Calculated properties

* Zn4SSe3 in Pc: DFT-HSE06 mean atomic volume 22.3 A^3/atom
* C2N2S2Se in Pnma: r²SCAN+D4 mean atomic volume 19.4 A^3/atom [lab value: volume = 20.39 Å³/atom (diffraction)]
* Ag12BiPbSn2 in I4/mmm: MACE-MPA-0 (machine-learned potential) mean atomic volume 20.4 A^3/atom
* WNb2S4Se2 in P3m1: rev-vdW-DF2 mean atomic volume 20.2 A^3/atom
* Au8Pb2Sb in C2/m: PET-MAD-S 1.6 (machine-learned potential) mean atomic volume 21.4 A^3/atom
* RbKNaAuF6 in F-43m: DFT (LDA) mean atomic volume 15.0 A^3/atom
* AuBe5-type Ni5U: DFT-PBEsol mean atomic volume 12.4 A^3/atom
* Ca3CoO in Pm-3m, parallel magnetic moments: DFT (LDA) (remark: doubtful) mean atomic volume 19.2 A^3/atom
* AsAuSe in P21/m: DFT-PBEsol mean atomic volume 20.0 A^3/atom
* Al2B2CrNb3 in P3m1: DFT (LDA) mean atomic volume 13.8 A^3/atom
* ε1-Cu3Ge in Pmmn: MACE-MPA-0 (machine-learned potential) mean atomic volume 12.9 A^3/atom
* AuIn3Sr4 in Pmm2: DFT-HSE06 mean atomic volume 34.7 A^3/atom
* KRb3Li4Te4 in I4mm: DFT-HSE06 mean atomic volume 31.9 A^3/atom
* FeS6F2 in P-1, spins ferromagnetic: r²SCAN+rVV10 mean atomic volume 18.3 A^3/atom
* Si3Ti2V in Amm2, (010) plane strained biaxially by +1%: DFT-r2SCAN mean atomic volume 14.0 A^3/atom
* Y4Po3Te in Pm-3m: DFT-r2SCAN mean atomic volume 31.2 A^3/atom
* MoNb2S8Zr in P3m1: vdW-DF3-opt2 mean atomic volume 19.6 A^3/atom
* AsC2Hf4S in P-6m2: DFT-r2SCAN mean atomic volume 15.3 A^3/atom
* AuCu9Sn2 in P4/mmm: HISS mean atomic volume 14.0 A^3/atom
* AsBiSe3 in R3m: HSE06+D3 mean atomic volume 25.8 A^3/atom
* Hg2MgTe3 in Cc: TM mean atomic volume 34.2 A^3/atom
* CdHgSeTe in Pmm2, (010) plane strained biaxially by +1%: PET-MAD-S 1.6+D3(BJ) (machine-learned potential) mean atomic volume 32.0 A^3/atom
* YVNO in P4/mmm: DFT-HSE06 mean atomic volume 12.4 A^3/atom
* AgCuHg5 in I4mm: MACE-MPA-0 (machine-learned potential) mean atomic volume 21.7 A^3/atom